Bi7RuO8(NO3)8 (Cm, monoclinic) by HSE06 hybrid DFT → computed band gap 2.82 eV
Li2CuAsS4 (I-4, tetragonal) by DD-r²SCANH with spin-orbit coupling → computed band gap 2.64 eV
MoSe2 (molybdenum diselenide) (R3m, rhombohedral) by HSE06+D3 → computed band gap 1.14 eV [observed: MoSe2 (3-layer polytype, R3m): optical gap = 1.51 eV (nanostructure, 2 layers, photoluminescence)]
ScRh3Sn2 (P6mm, hexagonal) by r2SCAN meta-GGA → computed band gap 0.00 eV